Calculated properties

orthorhombic CaLiCl3 (Cmc2_1, No. 36), [001]–[010] shear strain: +2.25% by HSE06+D3 -> computed bandgap 6.83 eV
HgMg4S5 (I-4) by PBE0 -> computed bandgap 4.10 eV
tetragonal Bi3In3Au (I4mm, No. 107) by DFT-LDA -> computed bandgap 0.00 eV
tetragonal ZnAuAs (P-42m, No. 111) by AM05 -> computed bandgap 0.00 eV
cubic Al7Co (Fm-3m, No. 225) by HSE06 hybrid DFT -> computed bandgap 0.00 eV
A15 V3Pt (Pm-3n), -3% uniaxial strain along [111] by HSE06 hybrid DFT -> computed bandgap 0.00 eV [experiment: unstrained V3Pt (Pm-3n): band gap 0 eV (a metal, no gap)]
orthorhombic Al3Cu2NiZrSc2 (Amm2, No. 38), +1.5% equibiaxial strain in (100) by HSE06 hybrid DFT -> computed bandgap 0.00 eV
trigonal Ge3Cl2Br4 (P-3m1, No. 164), +3.6% equibiaxial strain in (0001) by B3PW91 -> computed bandgap 3.32 eV
trigonal Mo3HfSe2Te6 (P3m1, No. 156) by r2SCAN+rVV10 -> computed bandgap 0.00 eV
tetragonal manganese sulfide (P4_2/mnm, No. 136), external pressure of 10 GPa by DFT (PBEsol) -> computed bandgap 0.00 eV
tetragonal ordered Sn0.5Ge0.5S2 (P-42c, No. 112) by HSE06 hybrid DFT -> computed bandgap 2.33 eV
hexagonal CaAs (P-62m, No. 189) by HSE03 -> computed bandgap 0.23 eV
C20H10N2 (P-1), at 1.5 GPa by HSE06+D3(BJ) (remark: doubtful: the cell isn't fully relaxed) -> computed bandgap 1.38 eV
monoclinic HgSn2Pb2S5 (Cm, No. 8), Cm chemical order, 38% hetero-pairs by DFT-LDA -> computed bandgap 0.59 eV
trigonal MoTaSi2C4 (P3m1, No. 156) by SCAN -> computed bandgap 0.00 eV
tetragonal InSbTe2 (P4/mmm, No. 123) by r2SCAN meta-GGA -> computed bandgap 0.00 eV